DFT results

Within HSE06+D3, ZrSe<sub>2</sub>Br<sub>2</sub> (C2/m) (-3.6% biaxial strain parallel to (001), zero out-of-plane strain) is found to have a lowest optical phonon at the zone centre (negative if imaginary) of 61.23 cm⁻¹.
Within DFT-HSE06, YZr<sub>2</sub>Ni (P4mm) is found to have a lowest optical phonon at the zone centre (negative if imaginary) of 73.37 cm⁻¹.
Ta<sub>3</sub>MoZn<sub>2</sub>C<sub>2</sub> (P3m1) was studied in DFT-HSE06, where its volume equals 14 Å³/atom.
Cd<sub>3</sub>Zn<sub>2</sub>Se<sub>2</sub>Te<sub>3</sub> (R3m) (biaxially strained by +1.5% in the (0001) plane) was studied in Stillinger-Weber (force field), where its volume equals 30 Å³/atom.
Within PET-OMAD-S (machine-learned potential), Lu<sub>3</sub>TaN<sub>4</sub> (Cmmm) is found to have a shear modulus (Hill average) of 145.5 GPa, a Young's modulus (Hill average) of 358.6 GPa, a Poisson's ratio (Hill average) of 0.233, a longitudinal speed of sound in a polycrystal of 5.613 km/s, a transverse speed of sound in a polycrystal of 3.314 km/s and an elastic Debye temperature of 478.3 K.
Within DFT-HSE06, AlAsO<sub>4</sub> (I4<sub>1</sub>/amd) is found to have a calculated band gap of 5.0 eV.
Within DFT-r2SCAN, Zn6TiO8 (Fm-3m) (-0.75% uniaxial strain along [111]) is found to have a static dielectric constant of 25.
SnPbTi<sub>2</sub>O<sub>6</sub> (I4mm) was studied in DFT-HSE06 (remark: doubtful: it includes the strain energy of another functional's geometry), where its energy of mixing from PbTiO3 and SnTiO3 in the P4mm structure equals -4.112 meV/atom.
InGa<sub>4</sub>AsBi<sub>4</sub> (R3m) (at the lattice parameters of InGa<sub>4</sub>AsSb<sub>4</sub>) was studied in r²SCAN+D3(BJ), where its density of states within about 0.2 eV of the Fermi level equals 0.084 states/eV per atom.
LiGaSSe (I2<sub>1</sub>2<sub>1</sub>2<sub>1</sub>) (biaxially strained by -1% in the (010) plane) was studied in SevenNet-0 (machine-learned potential), where its volume equals 22 Å³/atom.
Within rVV10, AlSnSbTe<sub>4</sub> (R3m) is found to have a volume of 32 Å³/atom.
Within DFT-HSE06, TaVGa (Imma) (biaxially strained by +0.5% in the (100) plane) is found to have a density of states within about 0.2 eV of the Fermi level of 0.489 states/eV per atom, an energy relative to the unstrained cell of 0.953 meV/atom and a mean in-plane stress, positive in tension of 1.916 GPa.
Within DFT-HSE06, SrS<sub>2</sub> (I4/mcm) (at 4.5 GPa) is found to have a calculated band gap of 2.3 eV. Experimentally, SrS2 (C2/c) has a band gap of 2.47 eV (nanostructure, diffuse reflectance).
Mg<sub>2</sub>Cd<sub>4</sub>Se<sub>5</sub>Te (P3m1) was studied in DFT-HSE06, where its calculated smallest direct gap equals 1.173 eV and its hole mass (harmonic mean over directions) equals 0.374 m_e.
In<sub>6</sub>N<sub>3</sub>PAs<sub>2</sub> (P31m) (at 8 GPa) was studied in DFT-PBEsol, where its volume equals 19 Å³/atom.
Within DFT-PBEsol, pyrochlore La<sub>2</sub>Hf<sub>2</sub>O<sub>7</sub> (Fd-3m) is found to have a calculated band gap of 4.2 eV. Experimentally, La2Hf2O7 (pyrochlore, Fd-3m) has an optical gap of 5.55 eV (film, indirect, annealed at 950 C, transmittance Tauc plot).